When TiCoAl2 (Fm-3m) (at 4.5 GPa) is calculated with r2SCAN meta-GGA, the theoretical energy gap is 0.00 eV.

We ran MACE-MPA-0 (machine-learned potential) on MoAg (Cmmm) (+1% biaxial strain in the (100) plane) and found that its strain energy E_s is 0.510 meV/atom and its mean in-plane normal stress in the tension-positive convention is 0.480 GPa.

When Cs2O6BrCl (Cm) is calculated with GGA-PBEsol, the electron band mass is 1.02 m_0.

We ran PBE+U on W2CrTlO8 (P-3m1) and found that its magnetic moment per atom is 0.25 μ_B/atom.

When InMn3N (Pm-3m) is calculated with revPBE, the magnetic moment per atom is 0.66 μ_B/atom. As measured, InMn3N (Pm-3m) has a saturation moment per atom of 0.618 μB (perovskite, ferromagnetic, per Mn atom).

When InCuO (Aem2) is calculated with r2SCAN meta-GGA, the electronic DOS in a window of about ±0.4 eV centered on the Fermi energy is 0.164 states/eV per atom.

We ran MS2 on Ru2MoTi (P4/mmm) (at the lattice parameters of TiTaRu2) and found that its theoretical energy gap is 0.00 eV.

We ran PET-MAD-S 1.6 (machine-learned potential) on In2Ga3PSb4 (R3m) and found that its formation enthalpy is -0.20 eV per atom.

When ZrSi3Ge4 (Amm2) is calculated with GGA-PBE (remark: doubtful), the electronic DOS in a window of about ±0.2 eV centered on the Fermi energy is 0.163 states/eV per atom.

When Si3GeO8 (Cmmm) is calculated with MACE-MPA-0+D3(BJ) (machine-learned potential), the lowest q = 0 optical phonon frequency ν_opt (minus sign if imaginary) is 211.4 cm⁻¹.

We ran PET-OMat-S (machine-learned potential) on dipalladium silicide (Pd2Si) (Fm-3m) (under biaxial strain of +0.5% in the (001) plane) and found that its lowest q = 0 optical phonon frequency ν_opt (minus sign if imaginary) is 180.3 cm⁻¹.

We ran GGA-PBE on ZrTiSi4 (F222) (remark: doubtful: it includes the strain energy of another functional's geometry) and found that its formation enthalpy is -0.53 eV per atom.

We ran GGA-PBEsol on AlScY2O6 (P-6m2) and found that its volume is 12.5 Å³ per atom.

We ran HSEsol on AlY2LaO6 (P3m1) and found that its theoretical min. direct gap is 4.720 eV.

When AsSb3Se3Te3 (R3m) is calculated with PBE+D3(BJ), the formation enthalpy is -0.14 eV per atom.

When WTaSe3Te (P3m1) is calculated with r²SCAN+rVV10, the electronic DOS in a window of about ±0.2 eV centered on the Fermi energy is 0.489 states/eV per atom.

When magnesium monosulfide (MgS) (P63mc) is calculated with DFT-LDA, the volume is 22.4 Å³ per atom. Measurements on MgS (Fm-3m) find a volume of 17.61 Å³/atom (diffraction).

When Sn7S2Se5 (C2/m) (at the lattice parameters of Ge7S2Se5) is calculated with DFT-LDA, the electronic DOS in a window of about ±0.4 eV centered on the Fermi energy is 0.149 states/eV per atom.

We ran revTPSS on Ta3Hf2C5 (R-3m) (remark: doubtful: it includes the strain energy of another functional's geometry) and found that its formation enthalpy is -0.91 eV per atom.

We ran PET-OMAD-S (machine-learned potential) on SnPbSSe (R3m) and found that its formation enthalpy is -0.49 eV per atom.

When Sn2SSe3 (P-3m1) (25% unlike-species pairs, P-3m1 ordering) is calculated with r2SCAN meta-GGA (remark: doubtful: it includes the strain energy of another functional's geometry), the total energy with respect to the P3m1-ordered phase is -0.133 meV/atom.

When β-Sn (I41/amd) (-1% biaxial strain in the (001) plane) is calculated with PW91, the lowest q = 0 optical phonon frequency ν_opt (minus sign if imaginary) is 50.75 cm⁻¹.

We ran PBE+U on BaPr3Ni2O8 (Amm2) and found that its lattice parameter a is 5.479 angstrom, its unit cell dimension b is 5.441 angstrom and its unit-cell edge length c is 12.78 angstrom.

We ran MACE-MPA-0+D3(BJ) (machine-learned potential) on K3Ca2SbO6 (Fddd) (-1.2% uniaxial strain along [010]) and found that its strain energy E_s is 0.863 meV/atom and its tension-positive uniaxial stress is -1.565 GPa.

We ran PBE+D3(BJ)-ATM on Hf2SrBaO6 (P4/mmm) (-1% uniaxial deformation along [010]) and found that its volume is 14.3 Å³ per atom.

When Cs3TaO8 (I-42m) (+3% biaxial strain in the (110) plane, other dimensions held) is calculated with r2SCAN meta-GGA, the electron band mass is 1.12 m_0.

We ran DFT-LDA on AlCdZr4C2 (P-6m2) (under biaxial strain of -0.75% in the (0001) plane) and found that its electronic DOS in a window of about ±0.2 eV centered on the Fermi energy is 0.595 states/eV per atom.

We ran r2SCAN meta-GGA on Co4GeSi (C2/m) (on the lattice of Pt4GeSi) and found that its magnetic moment per atom is 0.88 μ_B/atom.

When SnAg2Pd (Fm-3m) is calculated with SevenNet-l3i5 (machine-learned potential), the lowest q = 0 optical phonon frequency ν_opt (minus sign if imaginary) is 84.30 cm⁻¹.

We ran GGA-PBEsol on Mg2CrB6 (P6/mmm) and found that its magnetic moment per atom is 0.14 μ_B/atom.

When W2MoO9 (Cmmm) (+1% biaxial strain in the (010) plane) is calculated with HSE06@PBE, the theoretical min. direct gap is 2.522 eV.

We ran GFN1-xTB (tight binding) on ReMoW2S8 (P-6m2) (applied [1-100]–[11-20] shear of +4.5%) and found that its electronic DOS in a window of about ±0.4 eV centered on the Fermi energy is 0.220 states/eV per atom, its strain energy E_s is 5.003 meV/atom and its σ_shear is 2.129 GPa.